| compound | symmetry | case | method | remark | result | experiment |
|---|---|---|---|---|---|---|
| KLiO8Cl2 | R-3m | at 5 GPa | PBE+D3(BJ) | - | volume 11.6 Å³ per atom | - |
| Ta₂VC₃ | No. 71 | -1.5% biaxial strain in the (100) plane | rev-vdW-DF2 | - | density of states within about 0.2 eV of the Fermi level 0.405 states/eV per atom | - |
| ScSbSeTe₂ | No. 8 | - | HSE06 | doubtful: the step to a band edge, which was taken from another method's bands, may not hold here | calculated smallest direct gap 0.555 eV | - |
| MgZn₃S₄ | No. 6 | +2.4% uniaxial strain along [010] | PBEsol | - | lattice constant a 6.246 Å; lattice constant b 3.925 Å; lattice constant c 6.595 Å; density 3.581 g/cm³; mean distance to the nearest neighbour 2.335 Å; shortest distance from S to its first shell of neighbours 2.305 Å | - |
| HfZrSe₃Te | - | 2D slab | PBEsol | doubtful | density of states within about 0.2 eV of the Fermi level 0.136 states/eV per atom | - |
| InAlP₂ | No. 115 | - | GW (G₀W₀@PBE) | - | calculated band gap 2.26 eV | Al0.5In0.5P (alloy, F-43m): smallest direct gap 2.69 eV (film, 5 K) |
| Si₂CSn | No. 25 | at 10 GPa | PBE | - | density of states within about 0.2 eV of the Fermi level 0.226 states/eV per atom; mean Fermi velocity 9.064 10⁵ m/s | - |
| YGa₂AlN₄ | No. 6 | - | LDA | - | volume 12.3 Å³ per atom | - |
| BeCd4Zn3Se8 | Pm | - | MACE-MPA-0+D3(BJ) (machine-learned potential) | - | volume 24.8 Å³ per atom | - |
| MnCoAl₂ | No. 123 | +2.4% biaxial strain in the (110) plane | optB88-vdW | - | net magnetic moment 0.37 μB per atom | - |
| GeSi₁₅ | No. 38 | +0.5% biaxial strain in the (010) plane | PBEsol | doubtful | mean electron effective mass 0.26 electron masses | - |
| GaInO₃ | No. 160 | - | PBEsol | - | formation energy -1.51 eV per atom | - |
| TaVSi₄ | No. 3 | - | PET-OMat-S (machine-learned potential) | - | volume 13.8 Å³ per atom | - |
| CuAl₃ | No. 12 | -1.2% uniaxial strain along [100] | MACE-MPA-0 (machine-learned potential) | - | lowest optical phonon at the zone centre (negative if imaginary) 86.42 cm⁻¹ | - |
| Mn₂NF₂Cl | No. 47 | - | PBE | not the ground state | density of states within about 0.2 eV of the Fermi level 0.469 states/eV per atom; spin polarisation near the Fermi level 72.32 %; largest spin moment on one atom 3.500 μB | - |
| InGaSe₂ | No. 186 | - | PBE+D3(BJ) | - | hole mass (harmonic mean over directions) 0.141 m_e; shear modulus (Hill average) 16.15 GPa; Young's modulus (Hill average) 40.67 GPa; elastic constant C11 74.12 GPa; elastic constant C12 21.63 GPa | - |
| RuO2 | Pa-3 | - | LDA | - | volume 9.1 Å³ per atom | RuO2 (P42/mnm): volume 10.45 Å³/atom (diffraction) |
| ScInN₂ | No. 166 | +0.8% biaxial strain in the (0001) plane | PW91 | - | volume 12.5 Å³ per atom | - |
| TiSnS4 | P3m1 | -2.25% uniaxial strain along [11-20], other dimensions held | vdW-DF-C09 | doubtful: the gap is so narrow that the bands may be inverted | hole mass (harmonic mean over directions) 0.202 m_e | - |
| CoRu | P4/mmm | - | PET-OMat-S (machine-learned potential) | - | shear modulus (Hill average) 135.4 GPa; Young's modulus (Hill average) 339.3 GPa; elastic constant C11 410.7 GPa; elastic constant C12 85.28 GPa; elastic constant C13 181.1 GPa; elastic constant C33 348.4 GPa | - |
| Ba₂OFCl | No. 67 | - | MS2 | - | mean electron effective mass 0.53 electron masses | - |
| Ba₃SnO₄ | - | 2D slab, on the lattice of Sr3SnO4 | PBE | - | calculated band gap 0.35 eV | - |
| Al₅SbAs₄ | No. 160 | - | GFN1-xTB (tight binding) | - | lowest optical phonon at the zone centre (negative if imaginary) -25.86 cm⁻¹ | - |
| CoNi3Sn4 | R3 | - | MS2 | - | density of states within about 0.2 eV of the Fermi level 0.509 states/eV per atom | - |